* Ti<sub>3</sub>Tc<sub>2</sub>Sn (space group #164): PBEsol calculated VBM–CBM gap 0.00 eV
* PdSeI (space group #131), (0 0 1) face: r2SCAN+rVV10 surface energy per unit area 0.30 J m⁻²
* RbCdGeAs2 (space group P-1): r2SCAN+rVV10 calculated VBM–CBM gap 1.04 eV
* Sr<sub>3</sub>Ni<sub>3</sub>Ga<sub>4</sub> (space group #160): r2SCAN net spin moment 0.00 μB/atom
* KPtBi2 (space group R3m): r2SCAN B<sub>0</sub> 33 GPa
* Ta<sub>3</sub>Nb<sub>2</sub>B<sub>6</sub> (space group #65): the RPA on the volume (on r2SCAN's orbitals) RPA equilibrium volume 10.65 Å³/atom
* BaMn<sub>2</sub>O<sub>4</sub> (space group #11): G₀W₀@HSE06 spin-conserving E<sub>g</sub>^dir (G0W0/HSE06) 3.75 eV, spin splitting of the conduction band edge (HSE06+G0W0) 0.00 eV, bandgap from single-shot GW on top of HSE06 3.74 eV, exchange splitting of the valence band maximum from G0W0 on top of HSE06 0.00 eV
* BiFeO (space group #12), (1 0 1) face: r2SCAN (remark: perhaps lowered by a distortion) surface energy per unit area 0.38 J m⁻²
* Cu3Au-type Ni<sub>3</sub>In, compare: mixture: PBEsol against the same mixture relaxed again formation energy with respect to competing phases (PBEsol) 41 meV atom⁻¹
* SbTe (space group #164): r2SCAN+rVV10 crystal density 6.39 g/cc, energy of cohesion 2.76 eV atom⁻¹, DOS at E<sub>F</sub> 0.019 per eV per atom
* GeI<sub>2</sub>Br<sub>2</sub> (space group #15), (1 1 -1) face: r2SCAN+rVV10 surface energy per unit area 0.10 J m⁻²
* Ba<sub>2</sub>HgS<sub>3</sub> (space group #62): r2SCAN volume 28.5 Å³/atom
* GdFe<sub>4</sub>B (space group #191): PBEsol+DMFT at 600 K with a fixed double counting minimum of the magnetic-ion character at the VBM and at the CBM (DMFT, 0 if gapless or if the gap is set by a wide band) 0.00 %, mean persistent Fe moment (DMFT) 1.33 μB
* Sr<sub>3</sub>Ni<sub>4</sub>In<sub>4</sub> (space group #217): LDA B<sub>0</sub> 76 GPa
* CsCl-type TiBe, (1 1 0) face: PBEsol surface energy per unit area 2.72 J m⁻²
* cupromolybdite (Cu<sub>3</sub>Mo<sub>2</sub>O<sub>9</sub>): r2SCAN calculated smallest direct band-gap energy E<sub>g</sub>,dir 1.21 eV, bandgap calculated with spin–orbit coupling (SOC) 1.20 eV
* MgAlH<sub>5</sub> (space group #20): r2SCAN B<sub>0</sub> 51 GPa
* 8H-silicon carbide (space group #186): HSE06 calculated VBM–CBM gap 2.65 eV; vs experiment: band gap 2.86 eV (8H, indirect, exciton gap)
* orthorhombic lanthanum scandate: r2SCAN volume 13.3 Å³/atom; vs experiment: volume 13.31 Å³/atom (diffraction)
* Cd<sub>3</sub>Ga<sub>2</sub>Se<sub>6</sub> (space group #146): r2SCAN+rVV10 volume 27.1 Å³/atom
* Cu<sub>3</sub>Ge (copper germanide) (space group #194): r2SCAN volume 12.4 Å³/atom
* InGeSe3 (space group P-31m): HSE06 calculated VBM–CBM gap 1.40 eV
* chalcopyrite magnesium silicon nitride: r2SCAN G-modulus 107 GPa, modulus of elasticity 269 GPa; vs experiment: MgSiN2 (Pna21): shear modulus 113 GPa (powder), Young's modulus 281 GPa (powder)
* scheelite-type lithium gadolinium molybdate (space group #82): r2SCAN+U crystal density 5.38 g/cc, energy above the convex hull of competing phases 5 meV atom⁻¹; vs experiment: LiGdMo2O8 (scheelite, I41/a): density 5.25 g/cm³ (single crystal, X-ray)